Benchmark for C5H13N3O5 (P21)

### Volume
| source | value | notes |
|---|---|---|
| r2SCAN+rVV10 | 8.15 Å³/atom | calculated |
| experiment | 8.51 Å³/atom | 293 K, diffraction |